La₂P₃Pd₄(100) (I4̄m2) (4.2 Å thick film) was studied in r2SCAN, where its surface energy equals 1.37 J m⁻².
Within HSE06, CaMg2V2O8 (R3m) is found to have a calculated electronic band gap of 4.56 eV.
Within optB86b-vdW, InLaZn₂(001) (Pmma) (23.0 Å thick film) is found to have a DOS within ~0.2 eV of E_F of 0.478 states/eV per atom.
A neutral ruthenium-on-aluminum antisite in AlRhRuSi (F4̄3m) (32-atom supercell) was studied in PBEsol, where its DOS within ~0.4 eV of E_F equals 0.496 states/eV per atom.
Experiment gives LaNiO2 (P4/mmm) a = 3.958, c = 3.363 Å (infinite-layer tetragonal, 300 K, powder XRD). Within r2SCAN, LaNiO2 (P4/mmm) is found to have a lattice parameter along the a axis of 3.946 Å and a unit-cell edge length c of 3.376 Å.
Phosphorus-site antimony in β′-lithium nickel phosphate (1 in every 6 substituted) was studied in r2SCAN, where its total spin magnetic moment of the cell equals 12 μ_B and its largest atomic spin magnetic moment equals 1.717 μ_B.
Within PBEsol, germanium-site silicon in Ba₂Ge₃Mg₆ (P31m) (1 in every 9 substituted) is found to have a DOS within ~0.4 eV of E_F of 0.394 states/eV per atom.
Within r2SCAN, CaO₄SnSr (Cmcm) (remark: doubtful: the cell and its end members may not have kept one structure) is found to have an energy relative to the composition-weighted average of Sr₂SnO₄ and Ca₂SnO₄ in their I4/mmm forms of 10.15 meV atom⁻¹.
Within r²SCAN+rVV10, a neutral aluminum vacancy (14-fold site) in Al₄Cu₃Mn (P4/mmm) (pure-element reservoirs, 32-atom supercell) (remark: doubtful: it includes the strain energy of another functional's geometry) is found to have a defect formation enthalpy ΔH_f of 1.67 eV.
Within PBEsol+DMFT, CoInLaY (Cmc2₁) is found to have a largest persistent d-electron local moment in the paramagnet of 0.091 μ_B, a largest instantaneous d-electron local moment of 1.395 μ_B and a quasiparticle mass renormalisation of 1.092.
Within PBEsol, MnCoGa (I4mm) is found to have an enthalpy of formation of -0.11 eV atom⁻¹.
As measured, bulk ScSi (Cmcm) has a band gap of 0 eV (metallic, no gap). Within LDA, CrB-type scandium monosilicide(100) (Cmcm) (5.9 Å thick film) is found to have a calculated electronic band gap of 0.00 eV.
Al₄C₈SbTi₁₁ (Aem2) (distant dopant pair) was studied in r²SCAN+SOC, where its DOS within ~0.4 eV of E_F equals 0.332 states/eV per atom.
BIr₆Y₂ (Fm3̄m) was studied in r2SCAN, where its V/N equals 15.3 Å3/atom.
Within SOGGA, NbWV2O8 (Cm) is found to have a DOS within ~0.4 eV of E_F of 0.442 states/eV per atom, a spin polarization near the Fermi level of 74.53 % and a largest atomic spin magnetic moment of 1.908 μ_B.
The (101) surface of Co2Pt3Cu (P4/mmm) (5.2 Å film) was studied in PBEsol, where its surface energy equals 2.23 J m⁻².
MoN₃Zr₂ (P2₁/m) was studied in rMS-RPBEl, where its calculated electronic band gap equals 0.00 eV.
A (100)-oriented film of IrSn₄ (~13 Å thick, outermost Sn replaced by Ge) was studied in optB86b-vdW, where its electron work function equals 4.61 eV.
Li3AgF4 (Pm-3m) was studied in optB88-vdW, where its CBM effective mass equals 0.57 m_e.
The (110) surface of MgZr (P4/nmm) (10.8 Å film) was studied in EAM (force field), where its surface energy equals 1.11 J m⁻².
A neutral silicon vacancy (10-fold site) in ordered Zr₀.₅Ti₀.₅Ge₀.₅Si₁.₅ (C222₁) (pure-element reservoirs, 36-atom supercell) was studied in PET-OMat-S (machine-learned potential), where its defect formation enthalpy ΔH_f equals 1.49 eV.
Within r2SCAN, Mo2OsTe4 (P-1) is found to have an enthalpy of formation of -0.30 eV atom⁻¹.
Lead-site chromium (6-fold site) in minium (red lead) (1 in every 12 substituted) was studied in r²SCAN+rVV10, where its substitution energy E_sub equals -2.94 eV.
Within AM05, Si substituting for Ga (site 1 of 2) in Cs3GaP2 (P21/c) (1 in 8) is found to have a total spin magnetic moment of the cell of 0.994 μ_B and a largest atomic spin magnetic moment of 0.104 μ_B.